Simulation summary

crystal & space group & system & functional & remark & result & measured \\
\hline
Co$_2$VMoO$_8$ & #12 & - & PBE+U & - & formation enthalpy -1.70 eV/atom & - \\
Ta$_3$W$_3$Al$_2$C$_4$ & #164 & - & PET-OMat-S (machine-learned potential) & - & mean atomic volume 13.0 A^3/atom & - \\
SrTi$_2$ZrO$_6$ & #123 & - & PBEsol & - & frequency of the lowest Γ-point optical mode (negative values denote imaginary frequencies) -140.5 cm^-1 & - \\
Cd$_2$HgS$_3$ & #44 & -2.25% (001) biaxial strain & MACE-MPA-0+D3(BJ) (machine-learned potential) & - & energy relative to the unstrained structure 2.508 meV atom⁻¹; mean in-plane stress σ$_∥$ (positive = tensile) -0.725 GPa & - \\
Ta2Al3C4 & P63/mmc & +1% biaxial strain in the (11-20) plane & r2SCAN & - & out-of-plane strain ε$_⊥$ for the (11$\bar{2}$0) orientation -0.592 % & - \\
HfPtSe$_4$ & #164 & - & rev-vdW-DF2 & - & DOS within ~0.2 eV of E$_F$ 0.105 states/eV per atom & - \\
WMoS3Se & P3m1 & -1% biaxial strain in the (0001) plane & HSE06@PBE & - & theoretical energy gap 1.28 eV & - \\
L10 CoPt & #123 & - & PBE & - & lattice constant a 2.691 Å; unit-cell parameter c 3.726 Å; density 15.63 g/cm^3; average distance from each atom to its closest neighbor 2.663 Å & a = 2.691, c = 3.684 Å (diffraction); CoPt (phase not stated): density 15.74 g/cm³ (annealed, partially ordered) \\
CdZnTe2 & R3m & -2.4% biaxial strain in the (0001) plane & PET-OMat-S (machine-learned potential) & without LO-TO splitting & ω$_{max}$(Γ) 169 cm^-1 & - \\
WAl5 & P6322 & - & PBE & - & mean atomic volume 15.5 A^3/atom & - \\
hafnium oxide & #141 & cell parameters taken from TiO$_2$ & PBE & without LO-TO splitting & ω$_{max}$(Γ) 862 cm^-1 & unstrained HfO2 (P21/c): highest zone-centre phonon 773 cm⁻¹ (Raman scattering) \\
cadmium diphosphide & #98 & - & PET-MAD-S 1.6 (machine-learned potential) & - & formation enthalpy -0.17 eV/atom & - \\
Ni$_2$AgSn & #216 & - & PBE & without LO-TO splitting & ω$_{max}$(Γ) 184 cm^-1 & - \\
Zn2SSe & R3m & - & WC & doubtful: it includes the strain energy of another functional's geometry & formation enthalpy -0.75 eV/atom & - \\
TiSiO4 & P2 & +3.6% biaxial strain in the (001) plane & MACE-MPA-0 (machine-learned potential) & - & energy relative to the unstrained structure 6.429 meV atom⁻¹; mean in-plane stress σ$_∥$ (positive = tensile) 2.081 GPa & - \\
CdZnS$_2$ & #156 & - & r2SCAN & - & m$_h$* (harmonic average over directions) 0.497 mₑ & - \\
GeSi2C2 & Imm2 & - & PBE & doubtful: it includes the strain energy of another functional's geometry & formation enthalpy 0.56 eV/atom & - \\
PbSi5C3Ge3 & P3m1 & - & LDA & - & DOS within ~0.4 eV of E$_F$ 0.282 states/eV per atom & - \\
Bi$_2$RuFeO$_6$ & #146 & -2% (0001) biaxial strain & PBEsol & - & spin polarisation in the vicinity of the Fermi level 27.28 %; max. atomic spin moment m$_s$ 3.593 Bohr magnetons; energy relative to the unstrained structure 6.845 meV atom⁻¹; mean in-plane stress σ$_∥$ (positive = tensile) -4.338 GPa & - \\
CoCu$_2$Al & #160 & - & PET-OMat-S (machine-learned potential) & - & mean atomic volume 12.3 A^3/atom & - \\
CrVBi$_2$ & #164 & +1.6% (0001) biaxial strain & SevenNet-0 (machine-learned potential) & doubtful: it relaxed to a cell whose proportions differ from the given one's by over 8% & mean atomic volume 23.4 A^3/atom & - \\
Fe$_3$Co$_2$Ni & #123 & -1.2% (001) biaxial strain & r2SCAN & - & magnetic moment per atom 2.21 μB/atom & - \\
orthorhombic ZnB4In & Pmmm & - & LDA & - & DOS within ~0.2 eV of E$_F$ 0.148 states/eV per atom & - \\
MgAl2CGe & P3m1 & at 6 GPa & r2SCAN & - & mean atomic volume 14.4 A^3/atom & - \\